CrB (chromium monoboride) in Pnma, #62 by r2SCAN meta-GGA -> volume 8.4 Å³ per atom [experiment: CrB (Cmcm): volume 8.50 Å³/atom (diffraction)]
Sr2Sc2O5 in Ima2 by HSE06 hybrid DFT -> volume 14.8 Å³ per atom
Sb4TeSe5 in C2/m, #12 by r2SCAN+rVV10 -> volume 28.1 Å³ per atom
MnSi2 (manganese disilicide) in P4/mmm, #123 by r2SCAN meta-GGA -> volume 12.8 Å³ per atom
ZrTaSi2AsS in P4/nmm, #129 by r2SCAN meta-GGA -> volume 16.6 Å³ per atom
Hf2AsTe in P63/mmc, #194 by r2SCAN meta-GGA -> volume 22.0 Å³ per atom
Zr2CN in P63/mmc by r2SCAN meta-GGA -> volume 12.9 Å³ per atom
Ti6PNS13 in R3, #146 by HSE06+D3 -> volume 19.2 Å³ per atom